Within mBEEF, Pb4Ni3 [R-3m] is found to have an electronic density of states near the Fermi level (within about 0.2 eV) of 0.508 states/eV per atom.

ZnDySi [P-6m2] was studied in r2SCAN, where its electronic density of states near the Fermi level (within about 0.2 eV) equals 1.542 states/eV per atom, its average vF equals 1.583 10⁵ m/s, its near-EF spin polarization equals -76.46 % and its largest atomic spin magnetic moment equals 4.942 μB.

Ti4O5 [I4/m] ((100) in-plane biaxial strain of -2%) was studied in GFN1-xTB (tight binding), where its electronic density of states near the Fermi level (within about 0.2 eV) equals 1.529 states/eV per atom, its energy difference ΔE with respect to the unstrained lattice equals -22.55 meV atom⁻¹ and its mean in-plane stress (negative in compression) equals 8.364 GPa.

Within LDA, AlNiRu [P3m1] is found to have an electronic density of states near the Fermi level (within about 0.2 eV) of 1.046 states/eV per atom and a largest atomic spin magnetic moment of 0.000 μB.

Within PBEsol, Zr6RuO [P-1] is found to have an electronic density of states near the Fermi level (within about 0.2 eV) of 0.621 states/eV per atom.

PtCo [P-3m1] ((0001) in-plane biaxial strain of -0.5%) was studied in LAK, where its electronic density of states near the Fermi level (within about 0.2 eV) equals 0.671 states/eV per atom, its average vF equals 4.905 10⁵ m/s, its near-EF spin polarization equals -46.69 %, its largest atomic spin magnetic moment equals 2.146 μB, its energy difference ΔE with respect to the unstrained lattice equals 0.864 meV atom⁻¹ and its mean in-plane stress (negative in compression) equals -2.072 GPa. Measurements on PtCo (P4/mmm) find an ordered moment of 1.7 μB (for Co, on a powder).

Within TPSS, YRh2P2 [P4/nmm] (+2% uniaxial strain along [001]) is found to have an electronic density of states near the Fermi level (within about 0.2 eV) of 0.456 states/eV per atom.

Within r2SCAN, CuBa2P2 [Cmc2_1] (+4.5% shear, axes [100] and [001]) is found to have an electronic density of states near the Fermi level (within about 0.2 eV) of 0.586 states/eV per atom, an energy difference ΔE with respect to the unstrained lattice of 3.162 meV atom⁻¹ and a τ of 0.755 GPa.

CoY [P6_3/mmc] (in the unit cell of YRu) was studied in rev-vdW-DF2+SOC, where its electronic density of states near the Fermi level (within about 0.2 eV) equals 0.686 states/eV per atom, its largest atomic spin magnetic moment equals 0.885 μB and its largest magnitude of the atomic orbital moment μL equals 0.034 μB.

B2 InPd was studied in optB86b-vdW, where its electronic density of states near the Fermi level (within about 0.2 eV) equals 0.375 states/eV per atom and its average vF equals 9.399 10⁵ m/s.

Within LDA (VWN), GaInSb2 [P4/mmm] (under uniaxial strain of +2% in the [110] direction) is found to have an electronic density of states near the Fermi level (within about 0.2 eV) of 0.602 states/eV per atom and an average vF of 8.500 10⁵ m/s.

Within HSE06, Pb4HgSe4Te [I4mm] is found to have an electronic density of states near the Fermi level (within about 0.2 eV) of 0.024 states/eV per atom.

Within LDA, IrCuZn6 [Pmm2] is found to have an electronic density of states near the Fermi level (within about 0.2 eV) of 0.293 states/eV per atom.

bcc tin [Im-3m] (at 4.5 GPa) was studied in PBEsol, where its electronic density of states near the Fermi level (within about 0.2 eV) equals 0.533 states/eV per atom and its average vF equals 15.83 10⁵ m/s.

Within LAK, Sc2SbSe [R-3m] is found to have an electronic density of states near the Fermi level (within about 0.2 eV) of 0.465 states/eV per atom and an average vF of 5.149 10⁵ m/s.

Within HSE06, Ta5VRhSb [Pmm2] is found to have an electronic density of states near the Fermi level (within about 0.2 eV) of 0.596 states/eV per atom, a near-EF spin polarization of 9.53 % and a largest atomic spin magnetic moment of 1.640 μB.

SnNiCo2 [P4/mmm] (in the unit cell of Co2NiGa) was studied in PBEsol, where its electronic density of states near the Fermi level (within about 0.2 eV) equals 1.180 states/eV per atom, its average vF equals 1.831 10⁵ m/s, its near-EF spin polarization equals -62.47 % and its largest atomic spin magnetic moment equals 0.903 μB.

Pd2CoTi3Ge3 [Amm2] ((001) in-plane biaxial strain of +1%) was studied in r2SCAN, where its electronic density of states near the Fermi level (within about 0.2 eV) equals 0.750 states/eV per atom, its energy difference ΔE with respect to the unstrained lattice equals 2.221 meV atom⁻¹ and its mean in-plane stress (negative in compression) equals 2.472 GPa.

Mo2Ta4C3 [P3m1] was studied in HISS+SOC, where its electronic density of states near the Fermi level (within about 0.2 eV) equals 0.221 states/eV per atom.

Within PBEsol, ZnIr4Ca2Ge3 [P-4m2] is found to have an electronic density of states near the Fermi level (within about 0.2 eV) of 0.348 states/eV per atom, a G_Hill of 44.49 GPa, a Young's modulus (Voigt–Reuss–Hill average) of 121.3 GPa, a second-order elastic constant C11 of 203.0 GPa, a second-order elastic constant C12 of 102.0 GPa and a second-order elastic constant C13 of 130.1 GPa.

Ta2HfSi2 [P4/mbm] was studied in PBEsol, where its electronic density of states near the Fermi level (within about 0.2 eV) equals 0.212 states/eV per atom.

Co4Y2Si3P [P4mm] was studied in PBEsol, where its electronic density of states near the Fermi level (within about 0.2 eV) equals 0.626 states/eV per atom, its near-EF spin polarization equals 15.65 % and its largest atomic spin magnetic moment equals 0.319 μB.

Pd3Sb2 [Ibam] was studied in PBEsol, where its electronic density of states near the Fermi level (within about 0.2 eV) equals 0.399 states/eV per atom, its G_Hill equals 32.35 GPa, its Young's modulus (Voigt–Reuss–Hill average) equals 89.45 GPa, its Poisson's ratio νH in the Hill approximation equals 0.383, its polycrystalline longitudinal elastic wave velocity vl equals 4.117 km/s and its aggregate shear-wave velocity VS equals 1.795 km/s.

CoFe4Sb4 [I4/m] was studied in PBEsol, where its electronic density of states near the Fermi level (within about 0.2 eV) equals 1.110 states/eV per atom, its near-EF spin polarization equals -33.60 % and its largest atomic spin magnetic moment equals 1.852 μB.